Calculated properties

When ordered Si0.125Ge0.875 [I-42m] is calculated with r2SCAN, the average volume per atom is 22.4 Å³ per atom.
When A15 V3Sb is calculated with HSE06, the average volume per atom is 14.5 Å³ per atom. Measurements on it find a volume of 14.71 Å³/atom (diffraction).
When Ca2AuO2Br [R-3m] is calculated with BLYP, the average volume per atom is 21.2 Å³ per atom.
We ran PBEsol on ordered In0.8Al0.2Sb [R3m] and found that its average volume per atom is 33.5 Å³ per atom.
When ZnTe [F-43m] is calculated with r2SCAN, the average volume per atom is 28.5 Å³ per atom. Measurements on it find a volume of 28.22 Å³/atom (diffraction).
We ran optB88-vdW on ordered Mg0.75Cd0.25Te [P-43m] and found that its average volume per atom is 34.9 Å³ per atom.
We ran N12 on ordered KCuSe0.25S0.75 [Imm2] (+2.4% biaxial strain in the (010) plane) and found that its average volume per atom is 22.7 Å³ per atom.
When TiRh3 [Pm-3m] is calculated with SCAN, the average volume per atom is 13.9 Å³ per atom. In the lab, TiRh3 (Pm-3m) shows a volume of 13.96 Å³/atom (diffraction).